Calculated properties

| Formula | Space group | Case | Functional | Remark | Compression modulus [GPa] | observed |
|---|---|---|---|---|---|---|
| Li2AgIn | Fm-3m, #225 | - | DFT (LDA) | - | 59 | - |
| w-BN | P63mc | - | PET-MAD-S 1.6 (machine-learned potential) | - | 364 | bulk modulus = 400 GPa (wurtzite, 300 K) |
| InGa2As3 | P3m1, #156 | - | PET-OMAD-S (machine-learned potential) | - | 59 | - |
| In7GaTeSe7 | P3m1, #156 | - | PET-MAD-S 1.6+D3(BJ) (machine-learned potential) | - | 29 | - |
| wurtzite AlAs | - | fixed GaAs cell | PET-OMat-S (machine-learned potential) | - | 65 | unstrained AlAs (zincblende, F-43m): bulk modulus = 77 GPa |
| Co | Fm-3m, #225 | - | SevenNet-l3i5 (machine-learned potential) | - | 100 | bulk modulus = 182 GPa (300 K) |
| HgCd3S2Se2 | P3m1, #156 | - | DFT-PBEsol | - | 56 | - |
| NiTi2S2Se2 | Cm, #8 | - | GFN1-xTB (tight binding) | doubtful: it relaxed to a cell whose proportions differ from the given one's by over 8% | 62 | - |
| SrAlSiH | P3m1, #156 | fixed SrAlGeH cell | DFT-PBEsol | - | 50 | - |
| hcp Ni | P63/mmc, #194 | - | DFT-r2SCAN | - | 210 | Ni (fcc, Fm-3m): bulk modulus = 190 GPa |
| BaIn2 | P4/nmm, #129 | - | DFT-PBEsol | - | 28 | - |
| Pt3Cu5 | P2/m, #10 | - | SevenNet-0 (machine-learned potential) | - | 183 | - |
| Fe8Co5Ni3 | P2/m, #10 | - | EAM (force field) | doubtful: it relaxed to a cell whose proportions differ from the given one's by over 8% | 165 | - |
| HfZrAlN3 | P3m1, #156 | - | MACE-MPA-0 (machine-learned potential) | - | 224 | - |
| CuGaW2O8 | P2, #3 | - | PET-OMat-S+D3(BJ) (machine-learned potential) | - | 159 | - |
| Ge3C | P3m1, #156 | - | DFT-PBEsol | - | 94 | - |
| NaCl-type SnS | - | - | PW91 | - | 56 | SnS (Pnma): bulk modulus = 36.6 GPa (synchrotron powder XRD under pressure) |
| CuCoNi2 | P-6m2, #187 | - | PET-OMat-S (machine-learned potential) | - | 181 | - |
| Ti | Fm-3m, #225 | - | PET-OMat-S (machine-learned potential) | - | 85 | Ti (P63/mmc): bulk modulus = 105 GPa (polycrystal, 298 K) |
| KHgSb | P63/mmc, #194 | - | PET-MAD-S 1.6+D3(BJ) (machine-learned potential) | - | 26 | - |
| In6AlP4As3 | R3m | - | PET-OMat-S (machine-learned potential) | - | 56 | - |
| Zr2Ga6C | Fm-3m, #225 | - | DFT-PBEsol | - | 101 | - |
| Ba2SnRuO6 | P4/mmm, #123 | - | SevenNet-l3i5 (machine-learned potential) | - | 146 | - |
| Y2RhZn | P4/mmm, #123 | - | MACE-MPA-0 (machine-learned potential) | - | 79 | - |
| GaN | R-3m, #166 | - | DFT-PBE | - | 135 | GaN (4-coordinated): bulk modulus = 189 GPa |
| PdNi2 | I4/mmm, #139 | - | EAM (force field) | - | 151 | - |
| ZrNbB4 | P6/mmm, #191 | - | PET-OMAD-S (machine-learned potential) | - | 228 | - |
| LiNbO3-type LiTaO3 | - | - | vdW-DF | - | 117 | bulk modulus = 125.9 GPa (single crystal, 298 K, constant E, Reuss value from measured single-crystal elastic constants) |
| rock-salt HfN | - | - | DFT-r2SCAN | - | 284 | bulk modulus = 306 GPa (rock salt, from single-crystal elastic constants) |
| CsLuF4 | R-3m, #166 | fixed RbLuF4 cell | PET-MAD-S 1.6 (machine-learned potential) | - | 84 | - |
| ordered HgS0.8Se0.2 | R3m, #160 | - | MACE-MPA-0 (machine-learned potential) | - | 46 | - |
| In2AlN3 | P3m1 | - | DFT-PBEsol | - | 152 | - |